Calculated properties

Crystal  Space group  System  Functional  Theoretical band-gap energy [eV]  expt.
SrLaZn2Ga2  P-3m1  -  HSE06  0.0  -
wurtz-stannite CZSiS  -  +2.25% uniaxial strain along [001]  RS-DDH  2.6  unstrained Cu2ZnSiS4 (orthorhombic, wurtzite-derived, Pmn21): band gap 3.04 eV
SiGeS4  I41/a  -  r2SCAN+rVV10  1.4  -
SiP (silicon monophosphide)  C2/m  +3% uniaxial strain along [010]  LDA  0.6  unstrained SiP (Cmc21): band gap 1.71 eV
AlSb  F-43m  +1.5% biaxial strain in the (110) plane, other dimensions held  HSE06  1.7  unstrained AlSb (sphalerite, F-43m): band gap 1.58 eV (300 K, indirect)
Hg₃ZnS₃Te  R3m  -  HSE06  0.7  -
CsBrF₂  Pnnm  at 2 GPa  r²SCAN  4.0  -
ordered AlSb₀.₅As₀.₅  P4/mmm  +1.2% uniaxial strain along [110]  HSE06  0.0  -
Mg₂Sc₄Pd₃Zn₃  Imm2  -  HSE06  0.0  -
Zr2CdC  P63/mmc  on the lattice of Zr2InC  AM05  0.0  -
LaNi₂Ga₂  I4/mmm  -  optPBE-vdW  0.0  -
CrP₂ (chromium diphosphide)  P6̄m2  -  WC  0.0  -